DFT results

Q: What does r2SCAN give for InAlTe$_{3}$ (space group No. 9)?
A: The average volume per atom is 34.9 Å³ per atom.

Q: What does r2SCAN give for KAgBr$_{2}$ (space group No. 166)?
A: The average volume per atom is 29.3 Å³ per atom.

Task: estimate the r2SCAN+rVV10 result for CuAu-type CuGaTe$_{2}$.
Answer: average volume per atom 26.9 Å³ per atom

Q: What does r2SCAN+D4 give for CdAlCl$_{4}$ (space group No. 148)?
A: The average volume per atom is 27.4 Å³ per atom.

Task: estimate the r2SCAN+D4 result for BiI$_{3}$ (space group No. 62).
Answer: average volume per atom 44.2 Å³ per atom
Measurements on BiI3 (R-3) find a volume of 42.23 Å³/atom (diffraction).

Q: What does r2SCAN+rVV10 give for Cs$_{2}$Pb$_{3}$Te$_{3}$Cl$_{2}$ (space group No. 139)?
A: The average volume per atom is 36.5 Å³ per atom.

Q: What does r2SCAN+rVV10 give for RbAu4In2 (space group I4/mcm)?
A: The average volume per atom is 23.1 Å³ per atom.
As measured, it has a volume of 23.06 Å³/atom (293 K, diffraction).

Task: estimate the r2SCAN result for TiIrSi (space group Pnma).
Answer: average volume per atom 14.5 Å³ per atom

Q: What does r2SCAN give for ullmannite-type PdSbSe?
A: The average volume per atom is 21.7 Å³ per atom.
In the lab, it shows a volume of 21.08 Å³/atom (diffraction).

Q: What does r2SCAN give for MoFe$_{2}$B$_{4}$ (space group No. 71)?
A: The average volume per atom is 8.4 Å³ per atom.
As measured, it has a volume of 8.47 Å³/atom (diffraction).

Task: estimate the r2SCAN result for SrNb$_{2}$S$_{4}$ (space group No. 44).
Answer: average volume per atom 21.1 Å³ per atom

Q: What does r2SCAN give for AgScS$_{2}$ (space group No. 62)?
A: The average volume per atom is 20.0 Å³ per atom.

Task: estimate the HSE06+D3 result for SbF$_{3}$ (space group No. 5).
Answer: average volume per atom 18.0 Å³ per atom
Experimentally, SbF3 (Ama2) has a volume of 16.76 Å³/atom (diffraction).

Q: What does r2SCAN give for Nb$_{2}$MoOs (space group No. 225)?
A: The average volume per atom is 16.3 Å³ per atom.

Q: What does r2SCAN give for SmMnSbO (space group No. 129)?
A: The average volume per atom is 20.3 Å³ per atom.

Task: estimate the r2SCAN result for ordered Ba$_{0.75}$Sr$_{0.25}$O (space group No. 194).
Answer: average volume per atom 23.7 Å³ per atom